1. Zr2Hf4C5N [C2]: DFT (r2SCAN) formation energy -1.29 eV/atom
2. Nb3Mo3Al2C4 [P-3m1, no. 164]: DFT-PBEsol formation energy -0.38 eV/atom
3. Fe4Co3Pt [P4/mmm]: PET-OMat-S (machine-learned potential) formation energy -0.06 eV/atom
4. WMoTe2S2, two-dimensional crystal: DFT-PBE formation energy -0.49 eV/atom
5. GeSiN2O [Cm, no. 8]: DFT-PBEsol formation energy -1.14 eV/atom
6. silver perrhenate [I4_1/a, no. 88]: LAK (remark: doubtful: it includes the strain energy of another functional's geometry) formation energy -1.54 eV/atom [measured: formation enthalpy = -736.4 kJ/mol]
7. Ag5Bi [R32]: PET-OMat-S (machine-learned potential) formation energy 0.06 eV/atom
8. InGa2Al2Sb5 [Cm, no. 8]: PET-OMat-S (machine-learned potential) formation energy -0.13 eV/atom
9. Al3GaP4 [P6_3mc, no. 186]: PET-MAD-S 1.6+D3(BJ) (machine-learned potential) formation energy -0.66 eV/atom
10. BaCaF2Cl2 [Imma, no. 74]: DFT-PBE formation energy -3.21 eV/atom
11. Li3NbTe4 [P-43m]: PBE+D2 formation energy -0.68 eV/atom
12. GeBiSbTe4 [R3m, no. 160]: DFT (LDA) (remark: doubtful: it includes the strain energy of another functional's geometry) formation energy -0.15 eV/atom
13. BaSrCd2As4O14 [P1, no. 1]: DFT (r2SCAN) (remark: doubtful: it includes the strain energy of another functional's geometry) formation energy -1.88 eV/atom
14. CoMnCTe [Pmn2_1, no. 31]: DFT (r2SCAN) (remark: doubtful: it includes the strain energy of another functional's geometry) formation energy 0.24 eV/atom
15. V5B2Pb [I4/mcm]: DFT-PBEsol formation energy -0.27 eV/atom
16. Ba6SnSiO10 [I-42m, no. 121]: DFT (r2SCAN) formation energy -2.83 eV/atom